Ce3Cu3Sb4 (I-43d): calculated and measured properties

Lattice thermal conductivity at 300 K. Calculations give 2.6 W/(m K) with r²SCAN. Experiment gives 1.6 W/(m K) (thermal conductivity, 300 K, less the electrons' part).